PBEsol predicts that Al2 Ga1 In1 N4 (P-42m) has a crystal density of 5.170 g/cm3, a mean NN distance of 1.945 angstrom, an a-axis length of 4.562 angstrom, a cell parameter along the c axis of 4.546 angstrom and an average distance from the In site to its 4 nearest neighbors of 2.113 angstrom.
In experiments on O2 Ti1 (tetragonal 4/mmm), the density is 4250 kg/m³ (single crystal). PBE gives O2 Ti1 (P3221) a crystal density of 2.193 g/cm3, a mean NN distance of 1.822 angstrom, an a-axis length of 5.756 angstrom, a cell parameter along the c axis of 6.324 angstrom and a shortest distance between titanium and a neighbouring atom of 1.822 angstrom.
r²SCAN+D3(BJ) predicts that Pt1 S2 Se2 Zr1 (P3m1) has a crystal density of 6.407 g/cm3, a mean NN distance of 2.521 angstrom, an a-axis length of 3.668 angstrom, a cell parameter along the c axis of 11.30 angstrom and an average distance from the Zr site to its 6 nearest neighbors of 2.615 angstrom.
PBEsol predicts that Ca2 Cl2 O2 Zn1 (I4/mmm) has a crystal density of 3.672 g/cm3, a mean NN distance of 2.313 angstrom, an a-axis length of 3.947 angstrom, a cell parameter along the c axis of 14.42 angstrom and an average distance from the Zn site to its 4 nearest neighbors of 1.974 angstrom.
Measurements on unstrained GaSb (F-43m) find a density of 5.6137 g/cm³ (single crystal, 298 K). PBEsol predicts that zinc-blende GaSb (F-43m) (+1% biaxial strain in the (001) plane) has a crystal density of 5.511 g/cm3, a mean NN distance of 2.656 angstrom, a shortest center-to-vertex distance in the Sb coordination polyhedron of 2.656 angstrom, a maximum first-shell bond length around antimony of 2.656 angstrom and a strain perpendicular to the (001) plane of -0.887 %.
PBEsol gives Ag3 Ca3 P1 Sb2 (P-6) a crystal density of 5.982 g/cm3, a mean NN distance of 2.815 angstrom, an a-axis length of 7.252 angstrom, a cell parameter along the c axis of 4.378 angstrom and an average distance from the Sb site to its 9 nearest neighbors of 2.993 angstrom.
r2SCAN predicts that Ag1 In1 S1 Se1 (I212121) has a crystal density of 5.287 g/cm3, a mean NN distance of 2.532 angstrom, an a-axis length of 5.926 angstrom, a b lattice parameter of 6.089 angstrom, a cell parameter along the c axis of 11.62 angstrom and an average distance from the In site to its 4 nearest neighbors of 2.545 angstrom.
In experiments on Ca1 Pd5 (P6/mmm), a = 5.147, c = 4.224 Å (diffraction). LDA gives Ca1 Pd5 (P6/mmm) a crystal density of 9.317 g/cm3, a mean NN distance of 2.683 angstrom, an a-axis length of 5.207 angstrom, a cell parameter along the c axis of 4.343 angstrom and an average distance from the Ca site to its 18 nearest neighbors of 3.262 angstrom.
PBE predicts that Ge1 S1 Sc2 Te3 (Imm2) has a crystal density of 4.929 g/cm3, a mean NN distance of 2.752 angstrom, an a-axis length of 5.738 angstrom, a b lattice parameter of 5.788 angstrom, a cell parameter along the c axis of 11.71 angstrom and a mean first-shell distance at the Sc site of 2.829 angstrom.
PBE gives Ca2 Nb1 O6 Ru1 (P4/mmm) a crystal density of 4.898 g/cm3, a mean NN distance of 2.106 angstrom, an a-axis length of 3.984 angstrom, a cell parameter along the c axis of 7.907 angstrom and an average distance from the Ca site to its 12 nearest neighbors of 2.819 angstrom.
PBEsol gives S3 Se1 Sn2 Zn2 (P3m1) a crystal density of 4.358 g/cm3, a mean NN distance of 2.454 angstrom, an a-axis length of 3.813 angstrom, a cell parameter along the c axis of 16.44 angstrom and an average distance from the Sn site to its 4 nearest neighbors of 2.899 angstrom.
PBEsol gives ordered Hf0.5Zr0.5O2 (C2/m) a crystal density of 6.570 g/cm3, a mean NN distance of 2.058 angstrom, an a-axis length of 11.31 angstrom, a b lattice parameter of 3.991 angstrom, a cell parameter along the c axis of 7.983 angstrom and a conventional unit cell angle β of 110.6 °.
Experimentally, unstrained C (pyrolytic carbon) has a density of 2.2 g/cm³ (pyrolytic carbon, high-temperature CVD). r2SCAN gives BC8 C (biaxially strained by -2.4% in the (110) plane) a crystal density of 3.735 g/cm3, a mean NN distance of 1.439 angstrom, a shortest center-to-vertex distance in the C coordination polyhedron of 1.433 angstrom, a maximum first-shell bond length around carbon of 1.640 angstrom and a strain perpendicular to the (110) plane of 0.249 %.
PBE predicts that Hf2 N1 Se1 (Pmm2) has a crystal density of 11.68 g/cm3, a mean NN distance of 2.451 angstrom, an a-axis length of 3.186 angstrom, a b lattice parameter of 3.306 angstrom, a cell parameter along the c axis of 6.077 angstrom and an average distance from the Se site to its 6 nearest neighbors of 2.703 angstrom.
PBE gives Cu1 In1 (R-3m) a crystal density of 8.021 g/cm3, a mean NN distance of 2.795 angstrom, an a-axis length of 3.181 angstrom, a cell parameter along the c axis of 12.64 angstrom and a shortest distance between copper and a neighbouring atom of 2.795 angstrom.
PBEsol predicts that O8 Si1 Ti3 (Cmmm) has a crystal density of 4.271 g/cm3, a mean NN distance of 1.858 angstrom, an a-axis length of 6.340 angstrom, a b lattice parameter of 6.361 angstrom, a cell parameter along the c axis of 5.778 angstrom and an average distance from the Ti site to its 6 nearest neighbors of 1.951 angstrom.
PBEsol gives Au1 Cd1 Ge8 (Cmmm) a crystal density of 7.211 g/cm3, a mean NN distance of 2.530 angstrom, an a-axis length of 5.307 angstrom, a b lattice parameter of 12.54 angstrom and an average distance from the Ge site to its 4 nearest neighbors of 2.602 angstrom.
PBE+D3(BJ) gives Cl1 In1 Li1 N1 (R3m) a crystal density of 4.611 g/cm3, a mean NN distance of 2.291 angstrom, an a-axis length of 3.474 angstrom, a cell parameter along the c axis of 17.70 angstrom and an average distance from the Li site to its 3 nearest neighbors of 2.443 angstrom.
r2SCAN gives Li1 Lu2 Pt1 (Fm-3m) a crystal density of 11.40 g/cm3, a mean NN distance of 2.967 angstrom, an a-axis length of 6.852 angstrom and an average distance from the Lu site to its 8 nearest neighbors of 2.967 angstrom.
PBEsol gives MgCd2ZnTe4 (P3m1) a crystal density of 5.310 g/cm3, a mean NN distance of 2.731 angstrom, an a-axis length of 4.488 angstrom, a cell parameter along the c axis of 14.79 angstrom and an average distance from the Te site to its 4 nearest neighbors of 2.758 angstrom.
Experimentally, Co1 P1 (Pnma) has a density of 6.24 g/cm³ (MnP type) and a = 5.6 Å (oP8, on the paper's own axes). PBEsol predicts that Co1 P1 (Pnma) has a crystal density of 6.748 g/cm3, a mean NN distance of 2.180 angstrom, an a-axis length of 5.005 angstrom, a b lattice parameter of 3.232 angstrom, a cell parameter along the c axis of 5.471 angstrom and an average distance from the Co site to its 6 nearest neighbors of 2.268 angstrom.
LDA predicts that Al1 As3 Ga2 (P3m1) (remark: doubtful) has a crystal density of 4.868 g/cm3.
Experiment gives Au1 Li2 Tl1 (F-43m) a = 6.549 Å (diffraction). PBEsol predicts that Au1 Li2 Tl1 (F-43m) has a crystal density of 9.893 g/cm3, a mean NN distance of 2.829 angstrom, an a-axis length of 6.533 angstrom and an average distance from the Tl site to its 8 nearest neighbors of 2.829 angstrom.
PBE+D3(BJ) gives NbSbBr (R3m) a crystal density of 6.845 g/cm3, a mean NN distance of 2.744 angstrom, an a-axis length of 3.240 angstrom, a cell parameter along the c axis of 23.57 angstrom and an average distance from the Br site to its 3 nearest neighbors of 2.632 angstrom.